[r2SCAN] InPbGaF6 (P312, trigonal): onset of strong absorption (10 per μm) = 3.720 eV, reflectance at 589 nm = 7.969 %, refractive index at 589 nm = 1.787, extinction coefficient at 589 nm = 0.000, extinction coefficient at 193 nm = 0.556
[rev-vdW-DF2] 2H-WTe2, under uniaxial strain of +0.75% in the [11-20] direction (remark: doubtful): onset of strong absorption (10 per μm) = 1.369 eV
[r2SCAN50] Ca2CdZnSe4 (Amm2, orthorhombic): onset of strong absorption (10 per μm) = 5.205 eV, reflectance at 589 nm = 10.97 %, refractive index at 589 nm = 1.990, extinction coefficient at 589 nm = 0.000, refractive index at 193 nm = 2.825, extinction coefficient at 193 nm = 0.529
[HSE06+D3(BJ)] SiS2 (I4/mcm, tetragonal): onset of strong absorption (10 per μm) = 5.296 eV, reflectance at 589 nm = 12.29 %, refractive index at 589 nm = 2.080, extinction coefficient at 589 nm = 0.000, refractive index at 193 nm = 3.176, extinction coefficient at 193 nm = 0.705
[r2SCAN+D3(BJ)] CdAs2 (I4122, tetragonal), +2% (110) biaxial strain: onset of strong absorption (10 per μm) = 1.769 eV, reflectance at 589 nm = 43.50 %, refractive index at 589 nm = 4.628, extinction coefficient at 589 nm = 1.044, refractive index at 193 nm = 1.241, extinction coefficient at 193 nm = 2.209
[GW (G₀W₀@PBE)] Pb2AgCuS2F2 (P-4m2): onset of strong absorption (10 per μm) = 1.978 eV, reflectance at 589 nm = 33.27 %, refractive index at 589 nm = 3.465, extinction coefficient at 589 nm = 0.913, refractive index at 193 nm = 2.147, extinction coefficient at 193 nm = 1.789
[rev-vdW-DF2] Ga3AlSe3S (P3m1): onset of strong absorption (10 per μm) = 2.716 eV, reflectance at 589 nm = 28.46 %, refractive index at 589 nm = 3.284, extinction coefficient at 589 nm = 0.097, refractive index at 193 nm = 1.915, extinction coefficient at 193 nm = 2.337
[r2SCAN] MgK2SiTeSe3 (Cm, monoclinic): onset of strong absorption (10 per μm) = 3.599 eV, reflectance at 589 nm = 16.87 %, refractive index at 589 nm = 2.394, extinction coefficient at 589 nm = 0.000, refractive index at 193 nm = 2.220, extinction coefficient at 193 nm = 1.821
[HSE06] AgBi2S3F (P21/m, monoclinic): onset of strong absorption (10 per μm) = 2.423 eV, reflectance at 589 nm = 38.73 %, refractive index at 589 nm = 4.288, extinction coefficient at 589 nm = 0.168, refractive index at 193 nm = 1.546, extinction coefficient at 193 nm = 2.316
[PBEsol] KInS2 (Pccn, orthorhombic), cell parameters taken from AgInS2 (remark: doubtful: a control may not isolate what it is meant to, or may not be quite as described): onset of strong absorption (10 per μm) = 3.058 eV, reflectance at 589 nm = 21.81 %, refractive index at 589 nm = 2.752, extinction coefficient at 589 nm = 0.050, refractive index at 193 nm = 1.879, extinction coefficient at 193 nm = 1.820
[r2SCAN] ScAlO3 perovskite (Pnma, orthorhombic): onset of strong absorption (10 per μm) = 5.723 eV, reflectance at 589 nm = 11.89 %, refractive index at 589 nm = 2.053, extinction coefficient at 589 nm = 0.000, refractive index at 193 nm = 2.888, extinction coefficient at 193 nm = 0.996
[PBEsol] CdGeZn2O4 (P2/m, monoclinic), cell parameters taken from CdSnZn2O4: onset of strong absorption (10 per μm) = 2.213 eV, reflectance at 589 nm = 27.72 %, refractive index at 589 nm = 3.171, extinction coefficient at 589 nm = 0.390, refractive index at 193 nm = 1.909, extinction coefficient at 193 nm = 1.237
[PBEsol] MgO (R3m): onset of strong absorption (10 per μm) = 4.245 eV, reflectance at 589 nm = 8.130 %, refractive index at 589 nm = 1.798, extinction coefficient at 589 nm = 0.000, refractive index at 193 nm = 1.980, extinction coefficient at 193 nm = 0.400; vs expt.: MgO (Fm-3m): refractive index 1.735 (at 589 nm)
[TM] CaPb4Te5 (I4/m, tetragonal): onset of strong absorption (10 per μm) = 1.566 eV, reflectance at 589 nm = 60.96 %, refractive index at 589 nm = 5.895, extinction coefficient at 589 nm = 3.586, refractive index at 193 nm = 0.996, extinction coefficient at 193 nm = 1.670
[PBEsol] InAl5As4P2 (P3m1), at 2 GPa: onset of strong absorption (10 per μm) = 2.718 eV, reflectance at 589 nm = 33.22 %, refractive index at 589 nm = 3.720, extinction coefficient at 589 nm = 0.075, refractive index at 193 nm = 1.156, extinction coefficient at 193 nm = 2.650
[DD-RSH-CAM] Li3TaO4 (I-43m): onset of strong absorption (10 per μm) = 8.066 eV, reflectance at 589 nm = 8.525 %, refractive index at 589 nm = 1.825, extinction coefficient at 589 nm = 0.000, refractive index at 193 nm = 2.082, extinction coefficient at 193 nm = 0.000
[revTPSS] ordered RbTe0.75Se0.25 (Pm, monoclinic): onset of strong absorption (10 per μm) = 1.772 eV, reflectance at 589 nm = 27.96 %, refractive index at 589 nm = 2.442, extinction coefficient at 589 nm = 1.308, refractive index at 193 nm = 1.448, extinction coefficient at 193 nm = 1.473
[r2SCAN] InZnI3 (C2/m, monoclinic): onset of strong absorption (10 per μm) = 3.411 eV, reflectance at 589 nm = 17.83 %, refractive index at 589 nm = 2.462, extinction coefficient at 589 nm = 0.000, refractive index at 193 nm = 1.568, extinction coefficient at 193 nm = 1.287
[r2SCAN0] Mg2Cd2ZnSe5 (Imm2, orthorhombic), cell parameters taken from Mg2Cd2ZnS5: onset of strong absorption (10 per μm) = 4.698 eV, reflectance at 589 nm = 14.51 %, refractive index at 589 nm = 2.231, extinction coefficient at 589 nm = 0.000, refractive index at 193 nm = 2.873, extinction coefficient at 193 nm = 0.805
[r2SCAN] anatase TiO2 (I41/amd): onset of strong absorption (10 per μm) = 3.402 eV, refractive index at 589 nm = 2.639, extinction coefficient at 589 nm = 0.000, refractive index at 193 nm = 1.890; vs expt.: refractive index 2.49 (anatase)
[r2SCAN] zircon-type LuPO4: onset of strong absorption (10 per μm) = 7.382 eV, reflectance at 589 nm = 8.187 %, refractive index at 589 nm = 1.802, extinction coefficient at 589 nm = 0.000, refractive index at 193 nm = 2.092, extinction coefficient at 193 nm = 0.000; vs expt.: refractive index 1.855 (at 589 nm, along c)
[r2SCAN] KBiZr2O6 (R3, rhombohedral): onset of strong absorption (10 per μm) = 4.325 eV, reflectance at 589 nm = 15.10 %, refractive index at 589 nm = 2.271, extinction coefficient at 589 nm = 0.000, refractive index at 193 nm = 2.304, extinction coefficient at 193 nm = 1.794
[PBEsol] Sr2AgO2Br (R-3m, rhombohedral): onset of strong absorption (10 per μm) = 3.232 eV, reflectance at 589 nm = 14.22 %, refractive index at 589 nm = 2.211, extinction coefficient at 589 nm = 0.000, refractive index at 193 nm = 2.211, extinction coefficient at 193 nm = 0.652
[r2SCAN] Ca4Al2Ge2AsP (Pm), on the lattice of Sr4Al2Ge2AsP: onset of strong absorption (10 per μm) = 1.062 eV, reflectance at 589 nm = 38.50 %, refractive index at 589 nm = 3.720, refractive index at 193 nm = 1.106, extinction coefficient at 193 nm = 1.838
[r2SCAN+rVV10] 8H-SiC, [11-20], [1-100] shear strain component = +5.4%: onset of strong absorption (10 per μm) = 5.045 eV, reflectance at 589 nm = 20.55 %, refractive index at 589 nm = 2.659, extinction coefficient at 589 nm = 0.000, refractive index at 193 nm = 4.024, extinction coefficient at 193 nm = 1.162; vs expt.: unstrained SiC (α, P63mc): refractive index 2.55
[HSE06] LiTiPtGa (F-43m): onset of strong absorption (10 per μm) = 2.139 eV, reflectance at 589 nm = 52.89 %, refractive index at 589 nm = 6.319, extinction coefficient at 589 nm = 0.286, refractive index at 193 nm = 2.173, extinction coefficient at 193 nm = 2.833
[mBEEF] Al3BNP3 (Cm, monoclinic), -2% (010) biaxial strain: onset of strong absorption (10 per μm) = 3.089 eV, reflectance at 589 nm = 26.97 %, refractive index at 589 nm = 3.157, extinction coefficient at 589 nm = 0.102, refractive index at 193 nm = 2.221, extinction coefficient at 193 nm = 2.748
[r2SCAN] Cu4Hf2Se5S (Pm, monoclinic): onset of strong absorption (10 per μm) = 1.890 eV, reflectance at 589 nm = 37.80 %, refractive index at 589 nm = 3.997, extinction coefficient at 589 nm = 0.856, refractive index at 193 nm = 2.112, extinction coefficient at 193 nm = 1.698
[MGGAC] AgCN (P6mm): onset of strong absorption (10 per μm) = 3.330 eV, reflectance at 589 nm = 11.13 %, refractive index at 589 nm = 2.001, extinction coefficient at 589 nm = 0.000, refractive index at 193 nm = 1.688, extinction coefficient at 193 nm = 0.498; vs expt.: AgCN (R3m): refractive index 1.94 (at 589 nm, greatest principal value)
[r2SCAN] NaCuSe (Cmme, orthorhombic), +2% biaxial strain in (001), no Poisson relaxation (remark: doubtful: it relaxed to a cell whose proportions differ from the given one's by over 8%): onset of strong absorption (10 per μm) = 3.224 eV, reflectance at 589 nm = 16.79 %, refractive index at 589 nm = 2.389, extinction coefficient at 589 nm = 0.000, refractive index at 193 nm = 1.479, extinction coefficient at 193 nm = 1.398
[HSE06] Al6NP4As (P3m1, trigonal), at p = 8 GPa: onset of strong absorption (10 per μm) = 4.298 eV, reflectance at 589 nm = 22.45 %, refractive index at 589 nm = 2.800, extinction coefficient at 589 nm = 0.031, refractive index at 193 nm = 2.693, extinction coefficient at 193 nm = 3.186
[PBEsol] SrCuSeF (P4/nmm, tetragonal), +1.5% biaxial strain in (001), no Poisson relaxation: onset of strong absorption (10 per μm) = 2.427 eV, reflectance at 589 nm = 24.56 %, refractive index at 589 nm = 2.928, extinction coefficient at 589 nm = 0.309, refractive index at 193 nm = 1.956, extinction coefficient at 193 nm = 2.126